{"compound": "Cs2AgYBr6", "space_group": "P4/mmm", "method": "r2SCAN meta-GGA", "calculated direct band gap [eV]": 2.397}
{"compound": "luzonite-type In3GaAs4", "space_group": "P-43m", "method": "HSEsol", "calculated energy gap [eV]": 0.69, "observed": "In3GaAs4 (alloy, F-43m): band gap = 0.57 eV (13 K, photoluminescence)"}
{"compound": "C", "system": "atomically thin sheet, in-plane εxx = εyy = -1.5%", "method": "rSCAN", "strain energy [meV/atom]": 16.76, "mean in-plane 2D stress (positive = tensile) [N/m]": -7.033}
{"compound": "WMoSSe3", "space_group": "P3m1", "system": "-1% [11-20] uniaxial strain", "method": "PBE+D3(BJ)", "atomic volume [A^3/atom]": 19.0}
{"compound": "wurtzite InP", "system": "-3% (11-20) biaxial strain", "method": "DFT (PBEsol)", "atomic volume [A^3/atom]": 24.4, "observed": "unstrained InP (F-43m): volume = 25.27 Å³/atom (diffraction)"}
{"compound": "TiSn3S7Se", "space_group": "P3m1", "method": "LAK", "orientationally averaged effective hole mass (harmonic average) [m_0]": 0.247}
{"compound": "SnSe", "system": "atomically thin sheet", "method": "DFT (PBEsol)", "mean 2D Young's modulus [N/m]": 46.40}
{"compound": "CuCsClI", "space_group": "P4/mmm", "method": "DFT (PBEsol)", "calculated energy gap [eV]": 0.35}
{"compound": "HfNb2TiO8", "space_group": "Cmm2", "system": "+3% (010) biaxial strain", "method": "DFT-LDA", "remark": "doubtful: the average over energy may be far from the value at the Fermi level itself, and can even change the other way", "N(E) within ~0.4 eV of EF [states/eV per atom]": 0.568}
{"compound": "Y3Sc4GaN8", "space_group": "Pmmm", "system": "+2% [100] uniaxial strain", "method": "DFT (PBEsol)", "unit-cell parameter a [Å]": 3.329, "lattice parameter b [Å]": 6.480, "c lattice constant [Å]": 9.167, "mass per unit volume [g/cm3]": 5.275, "average nearest-neighbor distance [Å]": 2.252, "shortest center-to-vertex distance in the N coordination polyhedron [Å]": 2.198}
{"compound": "ScCu2AlO4", "space_group": "P2/m", "method": "MACE-MPA-0 (machine-learned potential)", "formation enthalpy [eV per atom]": -2.31}
{"compound": "MnCo3", "space_group": "Pm-3m", "method": "rev-vdW-DF2", "remark": "doubtful", "magnetic moment per atom [μB/atom]": 0.34, "observed": "Co0.75Mn0.25 (alloy, Fm-3m): saturation moment per atom = 0.5 μB (magnetisation)"}
{"compound": "Sr2Pb2ZrSnTi2O12", "space_group": "I4mm", "system": "-2% (110) biaxial strain", "method": "CHGNet 0.3.0 (machine-learned potential)", "strain energy [meV/atom]": 7.671, "average in-plane stress (tensile positive) [GPa]": -4.831}
{"compound": "MnPO3", "system": "atomically thin sheet", "method": "DFT (PBEsol)", "remark": "not the ground state", "ionization energy [eV]": 6.76}
{"compound": "CuZr", "space_group": "Cm", "system": "-1.5% (010) biaxial strain", "method": "PET-OMAD-S (machine-learned potential)", "atomic volume [A^3/atom]": 16.7}
{"compound": "Rb3NbO8", "space_group": "I-42m", "system": "in the K3NbO8 lattice", "method": "DFT-LDA", "calculated energy gap [eV]": 2.85}
{"compound": "YSi2NbO8", "space_group": "I-4", "system": "-1.2% (001) biaxial strain", "method": "DFT (PBE)", "atomic volume [A^3/atom]": 10.1}
{"compound": "Mn3Ni2AgP3", "space_group": "Amm2", "system": "+1.6% (001) biaxial strain", "method": "RPBE", "N(E) within ~0.2 eV of EF [states/eV per atom]": 0.692, "spin polarization P close to the Fermi level [%]": -26.58, "largest local spin magnetic moment μ_spin [μ_B]": 2.556}
{"compound": "Ni4Al2BiSb", "space_group": "Pm", "system": "+0.5% uniaxial strain along [001]", "method": "AM05", "atomic volume [A^3/atom]": 14.7}
{"compound": "GeSc2Se2Te2", "space_group": "I-4m2", "system": "(001) biaxial strain, ε∥ = +1.6%, ε⊥ = 0", "method": "vdW-DF-cx", "calculated direct band gap [eV]": 0.317}
{"compound": "NiSnCl6", "space_group": "R3", "system": "in the NiSnBr6 lattice", "method": "r²SCAN0", "magnetic moment per atom [μB/atom]": 0.25}
{"compound": "KLiAu2S2", "space_group": "Amm2", "system": "-0.8% (001) biaxial strain", "method": "PET-MAD-S 1.6+D3(BJ) (machine-learned potential)", "atomic volume [A^3/atom]": 23.4}
{"compound": "CdPbS2", "space_group": "P-4m2", "method": "MACE-MPA-0 (machine-learned potential)", "remark": "without LO-TO splitting", "top zone-centre optical mode [1/cm]": 231}
{"compound": "SnBeS2", "space_group": "P-6m2", "method": "HSEsol", "calculated energy gap [eV]": 1.88}